DFT results

NaCl-type vanadium monohydride
functional: HSEsol
theoretical band gap: 0.00 eV

ScInGaN3 (Imm2)
functional: DFT (PBE)
theoretical band gap: 1.05 eV

M'-yttrium tantalate (P2/c, No. 13), +1% equibiaxial strain in (010)
functional: DFT-LDA
theoretical band gap: 3.90 eV
experimental value: YTaO4 (P2/c): optical gap = 5.1 eV (at an unstated temperature, from absorption and luminescence, on a powder)

BaSrNiWO6 (F-43m, No. 216), under uniaxial strain of -0.8% in the [001] direction
functional: DFT (PBEsol)
theoretical band gap: 0.80 eV

In2Ga3Al3N8 (Pm, No. 6)
functional: DFT (PBE)
theoretical band gap: 1.00 eV

wurtzite InP (P63mc)
functional: r2SCAN meta-GGA
theoretical band gap: 1.09 eV
experimental value: InP (P63mc): band gap = 1.42 eV (nanostructure, 300 K, photoluminescence)

BiTaS2Se2 (P3m1, No. 156), under an applied pressure of 4.5 GPa
functional: PBE+D3(BJ)
theoretical band gap: 0.00 eV

Mg4As2S (P-6m2)
functional: GW (G₀W₀@PBE)
theoretical band gap: 1.30 eV

GaAl2As3 (I-4m2), +2% biaxial strain in the (001) plane
functional: HSE06@PBE
theoretical band gap: 1.48 eV

Mg3Pb2SiCl18, freestanding sheet
functional: HSE06@PBE
theoretical band gap: 2.90 eV

SnCdSeTe (Pm, No. 6), at the lattice parameters of SnGeSeTe
functional: rev-vdW-DF2
theoretical band gap: 0.00 eV

Al4As3Sb (P3m1, No. 156)
functional: HSE06@PBE
theoretical band gap: 1.25 eV

WMoS4 (P-6m2, No. 187), -2% equibiaxial strain in (0001)
functional: PBE+D3(BJ)
theoretical band gap: 0.86 eV
experimental value: unstrained WMoS4 (alloy, P63/mmc): band gap = 1.4 eV (photoluminescence at ambient conditions)

Hf2TeSeS2, sheet
functional: WC
theoretical band gap: 0.61 eV

LuScTa2O8 (Cm, No. 8)
functional: HSE06 hybrid DFT
theoretical band gap: 5.28 eV

HfZrMo2N4 (Pmm2), +1% biaxial strain in the (001) plane
functional: r2SCAN meta-GGA
theoretical band gap: 0.00 eV

Ti2AgCu (P4mm, No. 99), (001) plane strained biaxially by +1.5%, remaining dimensions unchanged
functional: r2SCAN meta-GGA
theoretical band gap: 0.00 eV

HfTi2IrSi4 (Pm, No. 6), (001) plane strained biaxially by +3%, remaining dimensions unchanged
functional: DFT (PBEsol)
theoretical band gap: 0.00 eV

AlB3N2As2 (Pmm2), at 2 GPa
functional: HSE06@PBE
theoretical band gap: 0.87 eV

LiPd (P-6m2, No. 187), (10-10) plane strained biaxially by +3%, remaining dimensions unchanged
functional: DFT (PBE)
theoretical band gap: 0.00 eV

strontium carbide-II (C2/c, No. 15), under uniaxial strain of -3% in the [001] direction
functional: PBE0@PBE
theoretical band gap: 4.25 eV

CdHgSTe (Pmm2), +2% biaxial strain in the (001) plane, other dimensions held
functional: r2SCAN meta-GGA
remark: doubtful: the gap is so narrow that the bands may be crossed or inverted
theoretical band gap: 0.11 eV

Ca2AgSn (Amm2), +2.4% biaxial strain in the (100) plane
functional: revPBE
theoretical band gap: 0.00 eV

spinel zinc indate
functional: TASK
theoretical band gap: 2.68 eV

vacancy-ordered double perovskite cesium platinum iodide
functional: RPBE
theoretical band gap: 0.57 eV
experimental value: optical gap = 1.3 eV (powder, UV-vis-NIR with integrating sphere)

rock-salt barium selenide (Fm-3m, No. 225)
functional: AM05
theoretical band gap: 1.91 eV
experimental value: band gap = 3.42 eV (NaCl type, single crystal, 2 K, indirect, X conduction band to Γ valence band)

tantalum (Im-3m, No. 229), applied [110]–[001] shear of +3.38%
functional: revPBE
theoretical band gap: 0.00 eV
experimental value: unstrained Ta (Im-3m): band gap = 0 eV (a metal, no gap)

Ga3AlN2P2 (Cm, No. 8)
functional: r2SCAN+rVV10
remark: doubtful: the gap is so narrow that the bands may be crossed or inverted
theoretical band gap: 0.14 eV

CdZnTe2 (P3m1, No. 156), under an applied pressure of 1.5 GPa
functional: DFT (PBE)
theoretical band gap: 0.90 eV

Ga6N5P (Cm)
functional: rev-vdW-DF2
theoretical band gap: 0.00 eV

Ti3ZrSi8 (Cm, No. 8)
functional: r2SCAN meta-GGA
theoretical band gap: 0.00 eV

Sc2Ge2Te5 (P-3m1, No. 164)
functional: r2SCAN+rVV10
theoretical band gap: 0.78 eV